Benchmark for C8H7BrO2 (P21)

### Volume
| source | value | notes |
|---|---|---|
| experiment | 11.03 Å³/atom | 298 K, diffraction |
| r2SCAN+rVV10 | 10.23 Å³/atom | calculated |